Computed values

We ran PBE+D3(BJ) on AlBN2 [P-6m2] and found that its me* is 1.47 mₑ.
We ran DFT (PBEsol) on niobium arsenide (NbAs) [I4_1md] (ε_biax = -2% in the (001) plane) and found that its unit cell dimension a is 3.370 Å, its unit-cell parameter c is 11.85 Å, its mass density is 8.282 g/cc, its mean nearest-neighbor separation is 2.582 Å, its shortest As nearest-neighbour distance is 2.582 Å and its distance from arsenic to the furthest atom in its first coordination sphere is 2.591 Å. When unstrained NbAs (NbAs type, I41md) is measured, a = 3.452, c = 11.68 Å. When unstrained NbAs (tetragonal, I41md) is measured, the density is 7.93 g/cm³.
We ran PET-OMat-S (machine-learned potential) on NaPS3 [C2/m] and found that its volume per atom is 25.1 Å^3/atom.
When Mg2GeSiO6 [R3] (ε_biax = +1% in the (0001) plane) is calculated with DFT (PBEsol), the volume per atom is 9.5 Å^3/atom.
We ran DFT (PBE) on SnGe6SeTe6 [Cm] (uniaxially strained by +3% along [100]) (remark: doubtful) and found that its distance from tellurium to the furthest atom in its first coordination sphere is 3.390 Å.
We ran HSE06 hybrid DFT on Cd3ZnS3Se [R3m] and found that its computed lowest direct band-gap energy E_dir is 2.171 eV.
We ran DFT (PBE) on La2LuNbO7 [Ama2] and found that its harmonic average of the effective mass of holes over crystal directions is 1.492 mₑ.
When CdGa2Bi2 [Cmmm] (at the lattice parameters of CdAl2Bi2) is calculated with vdW-DF2, the density of states within about 0.2 eV of the Fermi energy is 0.532 states/eV per atom.
We ran rev-vdW-DF2 on titanium nitride (TiN) and found that its volume per atom is 9.5 Å^3/atom. As measured, it has a volume of 9.49 Å³/atom (diffraction).
We ran GW (G₀W₀@PBE) on B3P2As [I-4m2] (uniaxially strained by +0.5% along [100]) and found that its computed band gap Eg is 1.76 eV.
We ran PBE+D3 on Se3As2S11 [P-1] (remark: doubtful: it includes the strain energy of another functional's geometry) and found that its formation energy per atom is 0.19 eV per atom.
When CsAu2Br3 [Cmcm] is calculated with DFT (PBE), the computed lowest direct band-gap energy E_dir is 1.440 eV.